First-principles data

| Compound | Space group | System | Method | Remark | Result | experiment |
|---|---|---|---|---|---|---|
| Ge3Si2Sn | P3m1 | (11-20) face, H-capped slab of thickness 4.1 Å | PET-OMAD-S (machine-learned potential) | - | surface energy relative to the bulk and H2 molecules 0.225 J/m² | - |
| Ge4Si3Sn | I-42m | - | r2SCAN | - | volume 22.9 Å³ per atom | - |
| Ge3Si | P3m1 | neutral Ge vacancy (next to 3 Ge and 1 Si), supercell size: 36 atoms, chemical potential limit: Ge-rich | PET-OMat-S (machine-learned potential) | - | defect formation energy 2.62 eV | - |
| γ-GaSe | - | two-dimensional crystal, number of layers: 1 | PBE0@PBE | - | theoretical band gap 3.54 eV | GaSe (R3m): band gap = 3.0 eV (film, doped, 2 layers, 77 K, Scanning tunnelling spectroscopy) |
| Si2TiW | Imm2 | neutral O interstitial, 32-atom supercell | PBEsol | - | density of states within about 0.4 eV of the Fermi level 0.495 states/eV per atom | - |
| MnO6Se2 | P2_1/c | Sb incorporated on the Se sublattice, 25% Sb doping | HSE06 | - | theoretical widest gap near the Fermi level 1.675 eV; theoretical gap between filled and empty levels 1.675 eV; net spin moment of the cell 5 μB; largest spin moment on one atom 2.943 μB | - |
| ClCrP | P3m1 | two-dimensional crystal, number of layers: 1 | rev-vdW-DF2 | doubtful | electron affinity 5.70 eV | - |
| Nb3NiZn | I4mm | (110) face, film thickness 4.7 Å | PBE | - | density of states within about 0.2 eV of the Fermi level 1.127 states/eV per atom | - |
| B2FeNi | Pmn2_1 | (100) face, film thickness 9.2 Å | r2SCAN | doubtful | work function 5.13 eV | - |
| AgAuCu2Sn2 | I4mm | - | PET-MAD-S 1.6 (machine-learned potential) | - | volume 18.3 Å³ per atom | - |
| As2CaCd2 | P-3m1 | - | HSE06@PBE | - | theoretical band gap 0.81 eV | - |
| A15 SnV3 | Pm-3n | Pb incorporated on the Sn sublattice, 25% Pb doping | WC | doubtful | density of states within about 0.4 eV of the Fermi level 1.228 states/eV per atom | - |